{"compound": "cubic PdSi", "space_group": "F-43m", "experiment": "PdSi (Pnma): volume = 14.51 Å³/atom (diffraction)", "method": "DFT-HSE06", "average volume per atom [Å³ per atom]": 20}
{"compound": "orthorhombic Mn2CoFe3", "space_group": "Cmmm", "method": "DFT-PBEsol", "average volume per atom [Å³ per atom]": 10}
{"compound": "Ba3Y4O9", "space_group": "R3", "system": "+1.2% biaxial strain in the (0001) plane", "method": "PET-MAD-S 1.6 (machine-learned potential)", "remark": "doubtful", "average volume per atom [Å³ per atom]": 17}
{"compound": "tetragonal SrPt2GaAl", "space_group": "I-4m2", "method": "OFR2", "average volume per atom [Å³ per atom]": 20}
{"compound": "orthorhombic TiMnFePt", "space_group": "Pmmm", "method": "DFT-PBEsol", "average volume per atom [Å³ per atom]": 13}
{"compound": "orthorhombic CaMgSn2O6", "space_group": "Pmn21", "method": "DFT-r2SCAN", "average volume per atom [Å³ per atom]": 12}
{"compound": "rhombohedral Cd4HgSe2Te3", "space_group": "R3m", "system": "+3.6% uniaxial deformation along [11-20]", "method": "Stillinger-Weber (force field)", "average volume per atom [Å³ per atom]": 32}
{"compound": "PtCu3Al6", "space_group": "P3m1", "method": "SevenNet-0 (machine-learned potential)", "average volume per atom [Å³ per atom]": 15}
{"compound": "tetragonal Ti4CrS4", "space_group": "I4/m", "method": "DFT-PBEsol", "average volume per atom [Å³ per atom]": 15}
{"compound": "tetragonal Al5As4Bi", "space_group": "I-4", "method": "r2SCAN+D3(BJ)", "average volume per atom [Å³ per atom]": 24}
{"compound": "orthorhombic Ti2Pb", "space_group": "Cmcm", "method": "DFT-PBEsol", "average volume per atom [Å³ per atom]": 19}
{"compound": "Ta3Nb2Rh", "space_group": "P4/mmm", "system": "-1.5% biaxial strain in the (001) plane", "method": "MACE-MPA-0 (machine-learned potential)", "average volume per atom [Å³ per atom]": 17}
{"compound": "orthorhombic Fe13Ni", "space_group": "Amm2", "method": "DFT-PBEsol", "remark": "doubtful", "average volume per atom [Å³ per atom]": 10}
{"compound": "rhombohedral Mg2Cd5Te7", "space_group": "R3m", "system": "(0001) biaxial strain, ε = +1.5%", "method": "PET-MAD-S 1.6 (machine-learned potential)", "average volume per atom [Å³ per atom]": 35}
{"compound": "PbFCl-type BiOBr", "system": "(001) biaxial strain, ε = -3%", "experiment": "unstrained BiOBr (P4/nmm): volume = 20.64 Å³/atom (diffraction)", "method": "r2SCAN+D3(BJ)", "average volume per atom [Å³ per atom]": 21}
{"compound": "cubic ZrRuCoAl", "space_group": "F-43m", "method": "PET-OMat-S (machine-learned potential)", "average volume per atom [Å³ per atom]": 15}